First-principles data

compound & space group & system & functional & result & measured \\
\hline
Li2ReCl6 & - & sheet & DFT (PBE) & lattice constant a 6.292 Å; height between the outermost atoms 2.727 Å & - \\
PdNiGeSi & Pmn21 & - & DFT (PBE) & lattice constant a 3.448 Å; lattice constant b 5.572 Å; lattice constant c 6.025 Å & - \\
monoclinic BaBiO3 & C2/m & N substituting for O (3-fold site), 4.17% N & r2SCAN meta-GGA & lattice constant a 10.62 Å; lattice constant b 6.149 Å; lattice constant c 6.197 Å; mean distance from the doped site to its 2 nearest neighbours 2.145 Å; change in volume per atom -0.616 % & - \\
ordered Sn0.2Si0.8C & P3m1 & - & DFT (PBEsol) & lattice constant a 3.174 Å; lattice constant c 13.05 Å & - \\
corundum-type diindium trisulfide & - & - & DFT (PBEsol) & lattice constant a 6.568 Å; lattice constant c 17.59 Å; density 4.939 g/cm³; mean distance to the nearest neighbour 2.556 Å; shortest distance between two atoms 2.556 Å & a = 6.561, c = 17.57 Å (diffraction); In2S3 (β, I41/amd): density 4.63 g/cm³ (300 K) \\
ordered InSb0.25P0.75 & P-43m & N(P) center, 1 in 12 & r2SCAN meta-GGA & lattice constant a 6.009 Å; mean distance from the doped site to its 4 nearest neighbours 2.251 Å; change in volume per atom -2.849 % & - \\
Fe3Cu3Al2 & R-3m & Co(Fe) center (next to 6 Al, 6 Cu and 2 Fe), 16.7% Co & DFT (PBEsol) & lattice constant a 4.067 Å; lattice constant c 19.68 Å; mean distance from the doped site to its 14 nearest neighbours 2.636 Å; change in volume per atom -0.641 % & - \\
V2S2SeTe & P3m1 & Sc(V) center (next to 3 Se and 3 Te), 12.5% Sc & PBE+D3(BJ) & lattice constant a 3.257 Å; lattice constant c 12.44 Å; mean distance from the doped site to its 6 nearest neighbours 2.708 Å; change in volume per atom 2.406 % & - \\